* Cd4SnGeO8 (F-43m): TASK theoretical largest gap near EF 1.861 eV, theoretical energy gap between occupied and unoccupied states 1.861 eV
* ordered MgZr0.5Ti0.5O3 (P4mm), In_Ti, substitution level 1/4: DD-RSH-CAM (remark: doubtful: the run may have ended in a false, metastable or unconverged electronic or spin state) theoretical largest gap near EF 5.660 eV, theoretical energy gap between occupied and unoccupied states 0.000 eV
* Ta2O5 (Pmmn): SG4 theoretical largest gap near EF 2.177 eV, theoretical energy gap between occupied and unoccupied states 2.177 eV; vs lab value: Ta2O5 (phase not stated): band gap = 3.9 eV
* InGa6P2As5 (Imm2): LDA theoretical largest gap near EF 0.355 eV, theoretical energy gap between occupied and unoccupied states 0.355 eV
* Ga6P2As3Sb (Pmm2): WC theoretical largest gap near EF 0.229 eV, theoretical energy gap between occupied and unoccupied states 0.229 eV
* tetragonal SrMoO4, Mg_Sr, substitution level 1/4: HISS theoretical largest gap near EF 6.110 eV, theoretical energy gap between occupied and unoccupied states 6.110 eV
* RbFeS2 (C2/m), Te_S (2-fold site), substitution level 1/20: PBEsol theoretical largest gap near EF 0.455 eV, theoretical energy gap between occupied and unoccupied states 0.455 eV
* InS (Pnnm), Pb substituting for In, 1 in 16: HSE06 theoretical largest gap near EF 0.894 eV, theoretical energy gap between occupied and unoccupied states 0.000 eV; vs lab value: undoped InS (orthorhombic, Pnnm): band gap = 2.07 eV (4.2 K)
* CuAlCl4 (Pna21), Br substituting for Cl (site 1 of 4), 1 in 16: r²SCAN theoretical largest gap near EF 3.119 eV, theoretical energy gap between occupied and unoccupied states 3.119 eV; vs lab value: undoped CuAlCl4 (P-42c): optical gap = 4.3 eV (powder, diffuse reflectance edge)
* chalcopyrite ZnSiP2 (I-42d): LDA theoretical largest gap near EF 1.182 eV, theoretical energy gap between occupied and unoccupied states 1.182 eV; vs lab value: band gap = 2.1 eV (chalcopyrite, earlier experiments on single crystals)
* In2AlPAs2 (P1), As_i[0], supercell of 24 atoms: HSE06 theoretical largest gap near EF 0.364 eV, theoretical energy gap between occupied and unoccupied states 0.000 eV
* ordered Si0.5Ge0.5O2 (Cmmm), V_O[0] (next to 2 Ge and 1 Si), supercell of 24 atoms: PBEsol theoretical largest gap near EF 2.151 eV, theoretical energy gap between occupied and unoccupied states 2.151 eV